Compound & Symmetry & System & Method & Result & measured \\
\hline
wolframite-type NiMoO4 & - & - & r2SCAN+U & theoretical lowest direct bandgap 2.55 eV & band gap 1.7 eV (polycrystal, 295 K, optical reflectance edge) \\
orthorhombic KCaI3 & #63 & - & r²SCAN & mass density 3.75 g/cc; formation energy with respect to competing phases -2 meV atom⁻¹; E_coh 3.15 eV/atom & density 3.81 g/cm³ \\
BaIn2Te4 & Cccm & - & G₀W₀@r2SCAN (with r2SCAN's spin-orbit coupling added) & theoretical lowest direct G₀W₀ quasiparticle gap including SOC 2.12 eV; theoretical G₀W₀+SOC gap difference Eg(direct) − Eg(fundamental) 0.35 eV & - \\
skippenite (Bi2TeSe2) & #166 & Na substituting for Bi (NaBi) & the study of a defect in HSE06 (with r2SCAN+rVV10's lattice and size correction) & HSE06 defect acceptor level above the VBM 0.08 eV; HSE06 depth of the defect's deepest level from the nearer band edge 0.08 eV & - \\